Calculated properties

Calculations on RbScO₂ [P6₃/mmc, hexagonal] with r2SCANh yield a static k value of 15.5.

With r2SCAN+DMFT at 600 K with no U on the anions, paramagnetic, from the conductivity under 0.5 eV, we obtain for ordered Zr₀.₅Ti₂.₅N₂ [C2/m, monoclinic] a plasma energy from the DMFT conductivity integrated up to 0.5 eV of 3.94 eV.

Calculations on ScSbTe₃ [Pnma, orthorhombic] with r2SCAN+rVV10 yield a ρ of 5.60 g/cm^3, a formation energy ΔE_cp relative to the most competing phases of 23 meV per atom and a cohesive energy (E_coh) of 3.64 eV per atom.

With r2SCAN, we obtain for the (2 1 1) surface plane of AgCd₇ [Fm3̄m, cubic] a surface energy of 0.50 J/m².

Calculations on the (121) surface of vysotskite (PdS) [P42/m] with r2SCAN yield a surface energy of 0.88 J/m².

With r2SCAN, we obtain for CsAl(SeO₄)₂ [P3̄, trigonal] a formation energy of -1.51 eV per atom.

Calculations on Er₂ZnGe₄ [Amm2, orthorhombic] with r2SCAN+rVV10 yield a volume per atom of 19.5 A^3/atom.

Calculations on MgGa₂SiN₄ [Pmn2₁, orthorhombic] with DD-r2SCANH with spin-orbit coupling yield a calculated E_gap of 5.19 eV.

Calculations on LaNiTeO6 [C2] (gap: own, wavelength: 365, period: 100, width: 30, height: 150) with Meep, on r2SCAN yield a wire-grid extinction ratio (ER) at λ = 365 nm of 4.4 dB and a WGP transmission T (λ = 365 nm) of 84 %.

With r2SCAN, we obtain for geikielite (magnesium titanium trioxide) [R3̄, rhombohedral] (remark: without LO-TO splitting) an ω_max(Γ) of 717 cm^-1. When it is measured, the highest zone-centre phonon is 714 cm⁻¹ (powder, 293 K, Raman spectroscopy).

Calculations on Ti3SnO8 [P2] with DD-r2SCANH with spin-orbit coupling yield a lowest direct band-to-band transition energy minus band gap in DD-r2SCANH of 0.16 eV.

Calculations on the (11-20) surface of MnTi3Se6 [R-3] with r2SCAN yield an electron work function of 5.09 eV.